First-principles data

DFT-PBEsol run on orthorhombic NbVP₂ in Pmc2₁ finished: elastic Debye temperature = 599.5 K
DFT (r2SCAN) run on delta′-NbN in P63/mmc, at 5 GPa finished: elastic Debye temperature = 773.9 K [measured: NbN (hexagonal epsilon-NbN, P63/mmc) at ambient pressure: Debye temperature 738 K (ceramic, 300 K, from elastic constants, ultrasonic interferometry)]
DFT-PBEsol run on Na2TlPBr6 in R-3 finished: elastic Debye temperature = 142.9 K
DFT-PBEsol run on orthorhombic Cu₃Ba₂O₅ in Cmmm finished: elastic Debye temperature = 375.0 K
DFT-PBEsol run on SrAl2C2 in P-3m1 finished: elastic Debye temperature = 701.2 K
hybrid DFT (HSE06) run on RbKLiP in P63mc finished: elastic Debye temperature = 172.2 K
DFT (LDA) run on rhombohedral CuPdO₂ in R3̄m finished: elastic Debye temperature = 399.2 K
DFT-PBEsol run on orthorhombic ordered YAs₀.₇₅Sb₀.₂₅ in Cmmm finished: elastic Debye temperature = 326.5 K
PET-OMat-S (machine-learned potential) run on monoclinic ordered Sn₂.₅Ge₁.₅C in Cm finished: elastic Debye temperature = 287.4 K
DFT-PBEsol run on monoclinic TlCsTeSe₄ in Cm finished: elastic Debye temperature = 127.3 K
DFT-PBEsol run on orthorhombic Ag₃Au₂ in Immm finished: elastic Debye temperature = 209.5 K
rev-vdW-DF2 run on trigonal InKSe₂ in P3̄m1 finished: elastic Debye temperature = 230.9 K
PET-OMat-S (machine-learned potential) run on monoclinic BaHCl₂ in P2/m finished: elastic Debye temperature = 194.0 K
HISS run on Ti2Nb2Ru in R-3m finished: elastic Debye temperature = 330.5 K
DFT-PBEsol run on PtAu in R-3m finished: elastic Debye temperature = 220.7 K
DFT-PBEsol run on TlCdAsCl6 in P312 finished: elastic Debye temperature = 145.2 K
DFT-PBEsol run on hexagonal NaRbS in P6̄m2 finished: elastic Debye temperature = 204.6 K
DFT-PBEsol run on monoclinic ThBaRb₂Se₄ in P2/m finished: elastic Debye temperature = 186.7 K
DFT-PBEsol run on orthorhombic WNb₂CN₂ in Amm2 finished: elastic Debye temperature = 698.2 K
GFN1-xTB (tight binding) run on Ga3AlPBiAs2 in Pm finished: elastic Debye temperature = 233.8 K
DFT (r2SCAN) run on tetragonal ordered CoGa₀.₅Al₀.₅ in P4/mmm finished: elastic Debye temperature = 547.9 K
DFT-PBEsol run on AgPS in Pnma finished: elastic Debye temperature = 260.2 K
DFT-PBEsol run on tetragonal Ga₂CdSiAs₄ in I4̄2m finished: elastic Debye temperature = 313.1 K
DFT (r2SCAN) run on CsKSe in P42/mmc finished: elastic Debye temperature = 113.6 K